DFT results

PET-OMAD-S+D3(BJ) (machine-learned potential) predicts that Br₂S₂Zr (space group #12) (remark: without LO-TO splitting) has a highest Γ-point phonon frequency of 543 cm-1.

MACE-MPA-0 (machine-learned potential) gives HgMn₃S₂Te₂ (space group #160) (remark: without LO-TO splitting) a highest Γ-point phonon frequency of 275 cm-1.

PET-OMAD-S (machine-learned potential) predicts that Ti5Mo4Al (space group P4/mmm) (remark: without LO-TO splitting) has a highest Γ-point phonon frequency of 306 cm-1.

r²SCAN predicts that NbCu3 (space group Pm-3m) (remark: doubtful; without LO-TO splitting) has a highest Γ-point phonon frequency of 218 cm-1.

PET-OMat-S (machine-learned potential) predicts that Pt₈Sn (space group #139) (remark: without LO-TO splitting) has a highest Γ-point phonon frequency of 166 cm-1.

LDA predicts that ordered K₀.₂₅Cs₀.₇₅I (space group #65) (remark: without LO-TO splitting) has a highest Γ-point phonon frequency of 103 cm-1.

PET-MAD-S 1.6+D3(BJ) (machine-learned potential) predicts that C₆H₈N₂ (space group #14) (at a pressure of 6 GPa) (remark: without LO-TO splitting) has a highest Γ-point phonon frequency of 3190 cm-1.

PET-OMAD-S+D3(BJ) (machine-learned potential) gives BrCl₁₄P₃ (space group #87) (remark: without LO-TO splitting) a highest Γ-point phonon frequency of 610 cm-1.

rVV10 gives SSe₉Sn₄Ti (space group #156) (remark: without LO-TO splitting) a highest Γ-point phonon frequency of 260 cm-1.

PET-OMat-S (machine-learned potential) predicts that Au₈In (space group #139) (remark: without LO-TO splitting) has a highest Γ-point phonon frequency of 124 cm-1.

r²SCAN gives In₂Os (space group #70) (remark: without LO-TO splitting) a highest Γ-point phonon frequency of 228 cm-1.

MACE-MPA-0 (machine-learned potential) gives FeGeRhTi (space group #216) (remark: without LO-TO splitting) a highest Γ-point phonon frequency of 226 cm-1.

rVV10 gives C4H10O (space group P1) (at 3 GPa) (remark: without LO-TO splitting) a highest Γ-point phonon frequency of 3204 cm-1.

GGA-PBEsol predicts that CdS (space group P63mc) (remark: without LO-TO splitting) has a highest Γ-point phonon frequency of 297 cm-1. Experimentally, CdS (F-43m) has a highest zone-centre phonon of 246 cm⁻¹ (film, 4.1 nm, 100 K, in situ resonant Raman).

rVV10 gives C₁₆H₂₂Br₆F₂As₂Sn (space group #2) (remark: without LO-TO splitting) a highest Γ-point phonon frequency of 3126 cm-1.

MACE-MPA-0 (machine-learned potential) gives Cr₄Fe (space group #87) (remark: without LO-TO splitting) a highest Γ-point phonon frequency of 277 cm-1.

GGA-PBEsol predicts that Pd₁₅Pt (space group #187) (remark: without LO-TO splitting) has a highest Γ-point phonon frequency of 225 cm-1.

GGA-PBEsol gives Ge₂O₇Pb₃ (space group #167) (using the Pb₃Si₂O₇ cell parameters) (remark: without LO-TO splitting) a highest Γ-point phonon frequency of 790 cm-1.

GGA-PBEsol predicts that Rb2LiCrI6 (space group P-3m1) (remark: without LO-TO splitting) has a highest Γ-point phonon frequency of 281 cm-1.

HSE predicts that CGaW₂ (space group #160) (remark: without LO-TO splitting) has a highest Γ-point phonon frequency of 693 cm-1.

GGA-PBEsol predicts that Al₂O₆Sr₃ (space group #167) (remark: without LO-TO splitting) has a highest Γ-point phonon frequency of 891 cm-1.

PET-MAD-S 1.6+D3(BJ) (machine-learned potential) predicts that C₃₈H₂₂ (space group #14) (remark: without LO-TO splitting) has a highest Γ-point phonon frequency of 3185 cm-1.

BEEF-vdW gives TaNbN (space group P4/nmm) (remark: without LO-TO splitting) a highest Γ-point phonon frequency of 544 cm-1.

PBEsol+U gives In2MnZnF6 (space group Fm-3m) (remark: without LO-TO splitting) a highest Γ-point phonon frequency of 478 cm-1.

MACE-MPA-0 (machine-learned potential) predicts that Si₆TaV₂ (space group #21) (remark: without LO-TO splitting) has a highest Γ-point phonon frequency of 409 cm-1.

vdW-DF3-opt2 gives ordered Mg₀.₅Zn₀.₅S (space group #115) (remark: without LO-TO splitting) a highest Γ-point phonon frequency of 350 cm-1.

MACE-MPA-0 (machine-learned potential) predicts that C₄MoSiTi₂ (space group #156) (remark: without LO-TO splitting) has a highest Γ-point phonon frequency of 659 cm-1.

GGA-PBEsol predicts that HfNb6P4 (space group P-6m2) (remark: without LO-TO splitting) has a highest Γ-point phonon frequency of 450 cm-1.

MACE-MPA-0 (machine-learned potential) predicts that CrNi₆Sb (space group #123) (remark: without LO-TO splitting) has a highest Γ-point phonon frequency of 240 cm-1.

GGA-PBEsol gives W4AuGeC2 (space group P-6m2) (remark: without LO-TO splitting) a highest Γ-point phonon frequency of 659 cm-1.

GGA-PBEsol gives Co2Nb3Ge4 (space group C2/m) (remark: without LO-TO splitting) a highest Γ-point phonon frequency of 335 cm-1.

SevenNet-l3i5 (machine-learned potential) predicts that Al₉N₂Y₃ (space group #164) (remark: without LO-TO splitting) has a highest Γ-point phonon frequency of 557 cm-1.